Calculated properties

Q: What does PBEsol give for CuAg2Sn (Fm-3m) (remark: without LO-TO splitting)?
A: The highest optical phonon frequency at Γ is 148 cm^-1.

Q: What does rigid-ion Morse (force field) give for cubic SnSiO4 (#216) (remark: without LO-TO splitting)?
A: The highest optical phonon frequency at Γ is 1030 cm^-1.

Q: What does MACE-MPA-0 (machine-learned potential) give for hexagonal Pt4SiGe (#187) (remark: without LO-TO splitting)?
A: The highest optical phonon frequency at Γ is 252 cm^-1.

Q: What does GFN1-xTB (tight binding) give for trigonal Al2PAs (#156) (remark: without LO-TO splitting)?
A: The highest optical phonon frequency at Γ is 389 cm^-1.

Task: estimate the MACE-MPA-0 (machine-learned potential) result for MoCoAl10 (R-3) (remark: without LO-TO splitting).
Answer: highest optical phonon frequency at Γ 331 cm^-1

Task: estimate the PET-MAD-S 1.6 (machine-learned potential) result for orthorhombic SnPbPF (#38) (remark: doubtful: it relaxed to a cell whose proportions differ from the given one's by over 8%; without LO-TO splitting).
Answer: highest optical phonon frequency at Γ 317 cm^-1

Task: estimate the PBEsol result for monoclinic TlNaSb2Se4 (#12) (-1% strain applied along the [001] axis) (remark: without LO-TO splitting).
Answer: highest optical phonon frequency at Γ 177 cm^-1

Q: What does MACE-MPA-0 (machine-learned potential) give for rhombohedral Ga2InLuO6 (#146) (remark: without LO-TO splitting)?
A: The highest optical phonon frequency at Γ is 620 cm^-1.

Task: estimate the PBEsol result for NbW2Mo (P4mm) (remark: without LO-TO splitting).
Answer: highest optical phonon frequency at Γ 262 cm^-1

Task: estimate the LDA result for D022 titanium trialuminide (-2.4% strain applied along the [110] axis) (remark: without LO-TO splitting).
Answer: highest optical phonon frequency at Γ 395 cm^-1

Q: What does GFN1-xTB (tight binding) give for NbW3S4Se4 (P3m1) (remark: without LO-TO splitting)?
A: The highest optical phonon frequency at Γ is 421 cm^-1.

Task: estimate the SevenNet-l3i5 (machine-learned potential) result for cubic InAlV6 (#200) (remark: without LO-TO splitting).
Answer: highest optical phonon frequency at Γ 333 cm^-1

Task: estimate the PET-MAD-S 1.6 (machine-learned potential) result for cubic perovskite strontium tin oxide (remark: without LO-TO splitting).
Answer: highest optical phonon frequency at Γ 699 cm^-1

Q: What does r2SCAN give for rhombohedral HfAl2BaO6 (#155) (lattice parameters set to BaAl2TiO6 values) (remark: without LO-TO splitting)?
A: The highest optical phonon frequency at Γ is 778 cm^-1.

Task: estimate the PET-OMAD-S (machine-learned potential) result for SiGe (P3m1) (+1.6% biaxial strain in the (0001) plane) (remark: without LO-TO splitting).
Answer: highest optical phonon frequency at Γ 459 cm^-1
Experimentally, Si0.5Ge0.5 (diamond-type random alloy, Fd-3m) has a highest zone-centre phonon of 490 cm⁻¹ (film, 300 K, Raman scattering).

Q: What does PBE give for NiAs-type manganese monoselenide (+1% biaxial strain parallel to (0001)) (remark: without LO-TO splitting)?
A: The highest optical phonon frequency at Γ is 190 cm^-1.

Q: What does MACE-MPA-0 (machine-learned potential) give for cubic Ti2CrMn (#225) (remark: without LO-TO splitting)?
A: The highest optical phonon frequency at Γ is 219 cm^-1.

Task: estimate the PET-MAD-S 1.6 (machine-learned potential) result for trigonal Zn5Sn2MgTe8 (#156) (remark: without LO-TO splitting).
Answer: highest optical phonon frequency at Γ 262 cm^-1

Task: estimate the SevenNet-0 (machine-learned potential) result for cubic Lu3LaS4 (#221) (remark: without LO-TO splitting).
Answer: highest optical phonon frequency at Γ 295 cm^-1

Task: estimate the PBE result for B1 rubidium bromide (remark: without LO-TO splitting).
Answer: highest optical phonon frequency at Γ 76 cm^-1
As measured, RbBr (Fm-3m) has a highest zone-centre phonon of 88 cm⁻¹ (film, far-infrared transmission).

Q: What does PBE give for rhombohedral HfMgP2 (#166) (remark: without LO-TO splitting)?
A: The highest optical phonon frequency at Γ is 336 cm^-1.

Task: estimate the PET-OMat-S (machine-learned potential) result for orthorhombic ZrHf2Dy (#25) (remark: without LO-TO splitting).
Answer: highest optical phonon frequency at Γ 149 cm^-1

Task: estimate the MACE-MPA-0 (machine-learned potential) result for SiSn (Fm-3m) (-1.5% biaxial strain in the (001) plane) (remark: without LO-TO splitting).
Answer: highest optical phonon frequency at Γ 202 cm^-1

Task: estimate the PBEsol result for hexagonal lithium niobite (#194) (+2% biaxial strain parallel to (11-20)) (remark: without LO-TO splitting).
Answer: highest optical phonon frequency at Γ 689 cm^-1